Calculated properties

Within PET-OMat-S (machine-learned potential), SiGe (space group P-6m2) (-1.5% biaxial strain in the (10-10) plane, other dimensions held) is found to have a lowest optical-branch frequency at the BZ center (negative for an imaginary mode) of 69.70 cm^-1.
Within MACE-MPA-0 (machine-learned potential), CaZrTa2O8 (space group C2) is found to have a V/N of 12.1 Å³ per atom.
Within revPBE+D3(BJ), Al (space group #225) (I4/mmm symmetry prior to optimization) is found to have a V/N of 15.5 Å³ per atom. Experiment gives it a volume of 16.60 Å³/atom (diffraction).
Within rSCAN, ordered Zr$_{0.75}$Ti$_{0.25}$O$_2$ (space group #25) (remark: doubtful: it includes the strain energy of another functional's geometry) is found to have an enthalpy of formation of -3.62 eV/atom.